Simulation summary

PaO2(OH)·3H2O [P-1] was studied in r2SCAN+rVV10, where its formation energy equals -1.7 eV per atom.
Ru4SrCsAs4 [Cmmm] was studied in r2SCAN, where its formation energy equals -0.6 eV per atom.
Within r2SCAN, TiVN2 [R-3m] is found to have a formation energy of -1.6 eV per atom.
BiCu5Ca6LiP5 [P-62m] was studied in r2SCANh, where its formation energy equals -1.0 eV per atom.
Within HSE06, Ga5O9B [Cmc21] is found to have a formation energy of -2.1 eV per atom.
SnCs2F4 [Aea2] (spin-restricted) was studied in r2SCAN, where its formation energy equals -2.7 eV per atom.
SnZn2SiAs4 [I-42m] was studied in HSE06+D3, where its formation energy equals -0.2 eV per atom.
In the lab, Sb2Te3 (R-3m) shows a formation enthalpy of -56.5 kJ/mol (rhombohedral, 298 K). rhombohedral Sb2Te3 was studied in rev-vdW-DF2, where its formation energy equals -0.1 eV per atom.
Al7Ga2As9 [P3m1] was studied in r2SCAN+rVV10, where its formation energy equals -0.6 eV per atom.
Within r2SCAN, ZrSc2CsTe2 [P4/mmm] is found to have a formation energy of -1.0 eV per atom.
Within r2SCAN+rVV10, LiGdGe30Te24Se8 [Cm] is found to have a formation energy of -0.2 eV per atom.
As measured, Sn2La2O7 (Fd-3m) has a formation enthalpy of -3091 kJ/mol (drop solution calorimetry with the oxides' enthalpies). pyrochlore Sn2La2O7 was studied in HSE06, where its formation energy equals -2.6 eV per atom.